MgZnHg4S5Se (space group #8) was studied in r²SCAN, where its ΔE_f equals -0.57 eV atom⁻¹. the Nb-Ni-Sn compound NbNiSn (space group #216) (at 4.5 GPa) was studied in DFT-LDA, where its volume per atom equals 16.6 A^3/atom. Within GGA-PBEsol, Ba3GeO5 (space group P-43m) is found to have a conduction-band effective mass of 0.40 m0. In the lab, GeO2 (P42/mnm) shows a volume of 9.26 Å³/atom (diffraction). rutile GeO2 (space group #136) was studied in GGA-PBEsol, where its volume per atom equals 9.4 A^3/atom. Within PET-OMat-S (machine-learned potential), BaGa4Zn3 (space group P4/mmm) is found to have a ΔE_f of -0.22 eV atom⁻¹. the Ti-Au-Zn-Al compound TiAuZnAl (space group #47) (in the TiAuZnGa lattice) was studied in GGA-PBEsol, where its near-Fermi-level density of states (DOS, window half-width ≈ 0.2 eV) equals 0.542 states/eV per atom and its mean Fermi speed equals 4.508 10⁵ m/s. BaCuBSe3 (space group #12) (at 6 GPa) was studied in SG4, where its calculated smallest direct gap equals 0.281 eV. Within GGA-PBEsol, the Ta-Cu compound TaCu (space group #123) is found to have a calculated E_g of 0.00 eV. Within HSE, the Ir-Ni-Cu-Al compound IrNiCuAl3 (space group #99) is found to have a single-crystal elastic constant C33 of 244.1 GPa, a single-crystal elastic constant C44 of 125.9 GPa, a Hill-averaged Poisson ratio of 0.258, an isotropic aggregate V_P of 6.016 km s⁻¹, a transverse wave speed c_T in a polycrystalline solid of 3.433 km s⁻¹ and a θ_D from elastic constants of 486.4 K. the rubidium zinc arsenide RbZnAs (space group #187) was studied in MACE-MPA-0 (machine-learned potential), where its G_Hill equals 18.04 GPa, its Young's modulus E in the Hill approximation equals 45.19 GPa, its single-crystal elastic constant C11 equals 81.45 GPa, its single-crystal elastic constant C12 equals 31.24 GPa, its single-crystal elastic constant C13 equals 10.54 GPa and its single-crystal elastic constant C33 equals 36.63 GPa. Within HSE, ordered Mg0.2Hg0.8S0.2Te0.8 (space group #119) (at 1.5 GPa) is found to have a calculated smallest direct gap of 0.585 eV. the zinc aluminum tin oxide ZnAl2SnO6 (space group #164) (biaxially strained by +2.4% in the (0001) plane) was studied in r2SCAN+D3(BJ), where its strain component in the direction normal to (0001) equals -4.483 %. Within GGA-PBEsol, the barium aluminum gallium selenide BaAlGaSe4 (space group #40) (-3% strain applied along the [001] axis) is found to have a volume per atom of 27.6 A^3/atom. BP (space group #194) (at 2 GPa) was studied in r²SCAN, where its near-Fermi-level density of states (DOS, window half-width ≈ 0.2 eV) equals 0.250 states/eV per atom and its mean Fermi speed equals 11.21 10⁵ m/s. TiAu2Cu (space group P4mm) was studied in SevenNet-l3i5 (machine-learned potential) (remark: without LO-TO splitting), where its ω_max(Γ) equals 222 cm⁻¹. Within GGA-PBEsol, the Al-Sn-Cu compound AlSn3Cu2 (space group #42) is found to have a near-Fermi-level density of states (DOS, window half-width ≈ 0.4 eV) of 0.377 states/eV per atom, a maximum phonon frequency at Γ (simulation cell) of 184.4 cm⁻¹ and a mixing enthalpy with respect to I4/mcm Al2Cu and I4/mcm Sn2Cu of 54.33 meV atom⁻¹.